First-principles data

| Crystal | Space group | Functional | Remark | Result | expt. |
|---|---|---|---|---|---|
| rhombohedral ZnAl₂S₄ | R3m | revPBE+D3(BJ) | - | V/N 19 Å^3/atom | ZnAl2S4 (Fd-3m): volume = 17.88 Å³/atom (diffraction) |
| Sc2Ge2S5 | P-3m1 | PET-OMAD-S (machine-learned potential) | doubtful: it includes the strain energy of another functional's geometry | formation enthalpy -1.2 eV/atom | - |